| Crystal | Symmetry | Method | Atomic volume [Å³ per atom] | experiment |
|---|---|---|---|---|
| pseudobrookite-type iron dititanate | - | r2SCAN+U | 11.6 | volume = 11.62 Å³/atom (diffraction) |
| monoclinic Ag$_{2}$F$_{5}$ | C2/m | r²SCAN | 14.2 | Ag2F5 (P-1): volume = 13.96 Å³/atom (diffraction) |
| tetragonal ZrHfSb | P4/nmm | r²SCAN | 22.3 | - |
| Ti2ZnIn2 | Cmmm | r²SCAN | 18.9 | - |
| orthorhombic Ga$_{4}$Rh$_{5}$Ca$_{2}$ | Fmmm | r²SCAN | 18.2 | - |
| hexagonal GaCsSiO$_{4}$ | P6$_{3}$ | r²SCAN | 16.5 | - |
| Cu5FeS4 | Pm | r²SCAN | 15.8 | - |
| orthorhombic Li$_{2}$VO$_{6}$P | Pna2$_{1}$ | r²SCAN | 10.2 | - |
| tetragonal Ga$_{4}$CuPt | P4/mmm | r²SCAN | 16.7 | - |
| monoclinic InPS$_{4}$ | P2$_{1}$/c | r2SCAN+rVV10 | 24.3 | InPS4 (I-4): volume = 23.87 Å³/atom (diffraction) |
| ScCu6Al | Pm-3 | r²SCAN | 13.1 | - |
| hexagonal Al$_{9}$Ru$_{2}$Sr | P6/mmm | r²SCAN | 18.9 | - |
| cubic SnFe$_{3}$ | Pm$\bar{3}$m | r²SCAN | 14.0 | SnFe3 (P63/mmc): volume = 13.98 Å³/atom (diffraction) |
| Y5Bi4Se | I4/m | r2SCAN+rVV10 | 29.7 | - |
| tetragonal Ga$_{4}$Zn$_{3}$IrSr$_{2}$ | P$\bar{4}$m2 | r²SCAN | 19.8 | - |
| CaCu6Sn6 | Immm | r²SCAN | 18.4 | - |
| orthorhombic BaTe$_{5}$ | Cmmm | r2SCAN+rVV10 | 33.4 | - |
| orthorhombic AlDyGe | Cmcm | r²SCAN | 20.1 | - |
| orthorhombic AcSr$_{2}$NaF$_{8}$ | Pmmm | r²SCAN | 16.5 | - |
| orthorhombic ordered Hf$_{0.5}$Zr$_{1.5}$Co | Fmm2 | r²SCAN | 18.4 | - |
| triclinic Ac$_{3}$NCl$_{6}$ | P$\bar{1}$ | r2SCAN+rVV10 | 28.6 | - |
| tetragonal Ga$_{3}$Pr$_{5}$ | P4/ncc | r²SCAN | 29.0 | volume = 28.56 Å³/atom (diffraction) |
| cubic Rb$_{2}$Po | Fm$\bar{3}$m | r2SCAN+rVV10 | 54.0 | - |
| tetragonal Ru$_{2}$YLaSi$_{2}$ | P4mm | r²SCAN | 20.4 | - |